Simulation summary

Eu2OSc2Sn2 (I4/mmm) | r2SCAN | fraction of incident sunlight absorbed by an opaque specimen: 57 % | visible light transmission (VLT) through a 10 nm film: 35 % | width of the hyperbolic frequency range: 0.00 eV | interband ε2 averaged over 800–2500 nm: 18
MnNiRhSn (I-4m2) | r2SCAN | net spin moment: 1.20 Bohr magnetons per atom [experiment: MnNiRhSn (L2_1 Heusler, Fm-3m): saturation moment per atom 1.01 μB]
BO4V2 (P2_1/c) | r2SCAN+U | computed electronic band gap: 0.00 eV
N2RbTa (I-42d) | r2SCAN | r²SCAN bandgap excluding SOC: 2.81 eV [experiment: N2RbTa (Pbca): band gap 2.5 eV (powder, diffuse reflectance)]
stannous sulfide (SnS) (P3m1) | HSE06 | computed Eg (direct): 1.84 eV | computed SOC-corrected band gap: 0.59 eV | computed smallest direct gap including spin–orbit coupling (SOC): 1.82 eV [experiment: SnS (orthorhombic layered, Pnma): smallest direct gap 1.33 eV (single crystal, 300 K, spectroscopic ellipsometry); SnS (phase not stated): band gap 1.1 eV (indirect, bulk)]
AlO4W (C2/m) | r2SCAN+U | 3p orbital population per Al atom (occupied states): 0.6 | normalized first moment of the occupied Al 3p projected density of states about the VBM: -5.25 eV | 5d orbital population per W atom (occupied states): 3.3 | normalized first moment of the occupied W 5d projected density of states about the VBM: -4.23 eV | 2p orbital population per O atom (occupied states): 5.0 | normalized first moment of the occupied O 2p projected density of states about the VBM: -3.82 eV
Au5Zn7 (C2/m) | r2SCAN | ε2^inter(3 eV): 8.9 | ε2^inter(5 eV): 3.8
Nb3O24Sc11 (P1) | r2SCAN | elastic stiffness constant C24: -12.9 GPa | elastic stiffness constant C25: 21.8 GPa | elastic stiffness constant C26: 10.4 GPa | elastic stiffness constant C34: -3.4 GPa | elastic stiffness constant C35: -23.5 GPa | elastic stiffness constant C36: -20.0 GPa